Calculated properties

compound  symmetry  case  method  remark  result  measured
TaHfF₆  Fm-3m  -  r²SCAN  doubtful: a missing or small moment may come from starting with too little spin, or none  volume per atom 17.5 Å^3/atom  -
Te₄As₃PO₂  Cm  -  rVV10  -  heat of formation -0.25 eV/atom  -
ordered NaSi₀.₇₅Ge₀.₂₅  Pmm2  biaxial ε∥ = -0.5%, (010) plane  PET-OMAD-S (machine-learned potential)  -  total energy per atom referenced to zero strain 0.319 meV/atom; mean in-plane stress (negative in compression) -0.431 GPa  -
Ni₅Fe₂V  I4/mmm  -  r²SCAN  doubtful  lowest zone-center optical phonon frequency (negative if imaginary) 122.2 cm-1  -
SnCu₅Si  P4/mmm  -3% uniaxial deformation along [110]  r²SCAN  -  DOS within ~0.2 eV of EF 0.275 states/eV per atom; total energy per atom referenced to zero strain 4.129 meV/atom; axial stress under uniaxial loading (tensile positive) -3.004 GPa  -
TiO₂  P6₃/mmc  at 8 GPa  PBEsol  -  a-axis length 5.767 Å; unit cell dimension c 9.380 Å; D_calc 1.964 g/cm^3; mean nearest-neighbour (NN) spacing 1.763 Å; minimum first-shell distance around O 1.763 Å; maximum distance from O to its first-shell neighbors 1.764 Å  TiO2 (rutile, P42/mnm) at ambient pressure: density = 4.25 g/cm³ (from X-ray cell)
C₁₀H₇I₂NO₃S  P-1  -  HSE06+D3  -  volume per atom 13.6 Å^3/atom  -
Ta₃NaRb₂O₉  P-3m1  cell parameters taken from K₂NaTa₃O₉  PBEsol  -  bulk modulus B0 221 GPa  -
Cu3Au-type Ni₃Pt  -  +1.5% uniaxial deformation along [110]  r²SCAN  -  DOS within ~0.2 eV of EF 1.204 states/eV per atom; avg. Fermi velocity vF 2.965 10⁵ m/s; spin polarization near the Fermi level -74.13 %; maximum local spin moment 0.857 μ_B; total energy per atom referenced to zero strain 1.463 meV/atom; axial stress under uniaxial loading (tensile positive) 3.391 GPa  -
C20H8S2  P21/c  at 2 GPa  PET-MAD-S 1.6+D3(BJ) (machine-learned potential)  doubtful: it relaxed to a cell whose proportions differ from the given one's by over 8%  volume per atom 9.5 Å^3/atom  C20H8S2 (P21/c) at ambient pressure: volume = 10.75 Å³/atom (173 K, diffraction)
Ga4Al3N4As3  R3m  -  PET-OMAD-S (machine-learned potential)  -  volume per atom 15.4 Å^3/atom  -
ordered Sr₂Zn₀.₅Cd₀.₅Ge₂OS₆  P-4  -  HSE12s  -  theoretical lowest direct band-gap energy E_dir 3.832 eV  -
MoAl3  P63/mmc  -  r²SCAN  -  D_calc 4.928 g/cm^3; mean nearest-neighbour (NN) spacing 2.757 Å; a-axis length 5.521 Å; unit cell dimension c 4.517 Å; mean distance d_avg of the 12 nearest atoms from the Al site 2.762 Å  -
YSc2Al2N5  C2/m  +1% biaxial strain in the (001) plane  r²SCAN  -  maximum distance from Sc to its first-shell neighbors 2.349 Å; strain component in the direction normal to (001) -0.385 %  -
SrBa₂I₆  P-62m  -0.8% uniaxial deformation along [11-20]  HSE06  -  theoretical bandgap 3.82 eV  -
AlYO₃  Pnma  biaxial ε∥ = +2%, (100) plane  r²SCAN  -  hole effective mass mh* harmonically averaged over directions 1.026 m_e; total energy per atom referenced to zero strain 9.732 meV/atom; mean in-plane stress (negative in compression) 7.761 GPa  -
InAgS₂  P3m1  -  LDA  without LO-TO splitting  top zone-centre optical mode 327 cm-1  -
V₃B₄  Immm  +3% uniaxial deformation along [001]  r²SCAN  -  a-axis length 2.961 Å; lattice constant b 3.008 Å; unit cell dimension c 13.56 Å; D_calc 5.392 g/cm^3; mean nearest-neighbour (NN) spacing 1.970 Å; minimum first-shell distance around B 1.764 Å  V3B4 (Immm): a = 2.986, b = 3.03, c = 13.18 Å (diffraction, on the paper's own axes); unstrained V3B4 (D7b, Mn3B4 type, Immm): density = 5.44 g/cm³ (X-ray density)
FeGeOS  P4/nmm  -  r²SCAN  doubtful: it includes the strain energy of another functional's geometry  heat of formation -0.67 eV/atom  -
PtMn₂Cr  Fm-3m  cell parameters taken from CrMn₂Co  vdW-DF-C09  doubtful  DOS within ~0.2 eV of EF 1.161 states/eV per atom; avg. Fermi velocity vF 2.066 10⁵ m/s; spin polarization near the Fermi level 13.48 %; maximum local spin moment 3.118 μ_B  -
ZrGe₂  I4/mmm  -  rSCAN  -  volume per atom 18.0 Å^3/atom  ZrGe2 (Cmcm): volume = 17.78 Å³/atom (diffraction)
Nb8Mn  I4/mmm  -  HISS  -  DOS within ~0.2 eV of EF 0.959 states/eV per atom  -
In₂IrBa  Cmcm  biaxial ε∥ = -0.5%, (001) plane  r²SCAN  -  volume per atom 26.2 Å^3/atom  unstrained In2IrBa (Cmcm): volume = 25.71 Å³/atom (diffraction)
PtSn₂WS₈  P2/m  -  rev-vdW-DF2  -  volume per atom 20.8 Å^3/atom  -